Simulation summary

When tetragonal Co4Ga [I4/m, no. 87] (without spin polarization) is calculated with PBEsol+SOC, the density of states within about 0.4 eV of the Fermi level is 1.729 states/eV per atom and the energy relative to the ferromagnetic start is 61.29 meV per Co atom. We ran LDA on monoclinic Ge3Se3SnTe [Pm, no. 6] and found that its mean electron effective mass is 0.42 electron masses. We ran MS-PBEl on Nb6C [P-31m] and found that its volume is 16.7 Å³ per atom. When orthorhombic AsTa [Cmcm, no. 63] is calculated with r2SCAN, the formation energy is -0.54 eV per atom. When β-CuPd is calculated with r2SCAN, the volume is 13.4 Å³ per atom. Measurements on it find a volume of 13.34 Å³/atom (diffraction). We ran PBEsol on tetragonal Au3La2Sn6 [I4mm, no. 107] (keeping the La2Cu3Sn6 lattice) and found that its density of states within about 0.4 eV of the Fermi level is 0.378 states/eV per atom. When orthorhombic Al3CuNiPt [Pmm2, no. 25] (under an applied pressure of 5 GPa) is calculated with LAK, the density of states within about 0.2 eV of the Fermi level is 0.400 states/eV per atom. When Cu2Te [P21/c] is calculated with rVV10, the shear modulus (Hill average) is 22.00 GPa, the Young's modulus (Hill average) is 59.14 GPa, the energy relative to the C2/m structure is 62.03 meV/atom, the Poisson's ratio (Hill average) is 0.344, the longitudinal speed of sound in a polycrystal is 3.517 km/s and the transverse speed of sound in a polycrystal is 1.714 km/s. When monoclinic CuO8S2Zn [C2/m, no. 12] is calculated with HSE06, the largest spin moment on one atom is 0.820 μB. When tetragonal B2Nb3 [P4/mbm, no. 127] is calculated with HSE06, the volume is 12.5 Å³ per atom. We ran HSE06@PBE on orthorhombic N5Ta3 (under uniaxial strain of -3% in the [100] direction) and found that its computed band gap is 2.59 eV. We ran PBEsol on monoclinic RbSe2Ti [C2/c, no. 15] (remark: doubtful: the gap is so narrow that the bands may be inverted) and found that its mean electron effective mass is 1.77 electron masses. When D019 Fe3Ga [P63/mmc, no. 194] ((0001)-plane biaxial strain: +3%) is calculated with r2SCAN, the net magnetic moment is 1.84 μB per atom. We ran PBEsol on tetragonal O6ScTaZr [P42nm, no. 102] (under an applied pressure of 10 GPa) and found that its computed band gap is 3.46 eV. When tetragonal Al4Ru2TaTi [P4mm, no. 99] is calculated with PET-OMat-S (machine-learned potential), the bulk modulus is 119 GPa. We ran LDA on Zn3Se2Te [P3m1] and found that its volume is 23.4 Å³ per atom. When tetragonal AgAlCuInSe4 [I-4, no. 82] is calculated with MACE-MPA-0 (machine-learned potential), the formation energy is -0.52 eV per atom. We ran r²SCAN+rVV10 on C15 ZrMo2 [Fd-3m] and found that its volume is 18.2 Å³ per atom. Experiment gives it a volume of 17.92 Å³/atom (diffraction). We ran HSE06+D3(BJ) on Sc2SSe2 [R3m] and found that its computed smallest direct gap is 2.921 eV and its hole mass (harmonic mean over directions) is 0.738 m_e. We ran LDA on monoclinic C6N6O3 [P21, no. 4] ((001)-plane biaxial strain: +2.25%) and found that its computed smallest direct gap is 2.834 eV. When Pt2B [Pnnm] is calculated with PET-OMat-S (machine-learned potential), the volume is 13.3 Å³ per atom. When orthorhombic MoRu3 [Pmm2, no. 25] is calculated with RPA@r²SCAN, the formation energy is -0.04 eV per atom. We ran vdW-DF-cx on tetragonal Ag4Mo [I4/mmm, no. 139] (keeping the MoPt4 lattice) (remark: doubtful) and found that its density of states within about 0.2 eV of the Fermi level is 0.408 states/eV per atom. When monoclinic ClOSc [C2/m, no. 12] is calculated with HSE06+D3(BJ), the computed smallest direct gap is 5.873 eV.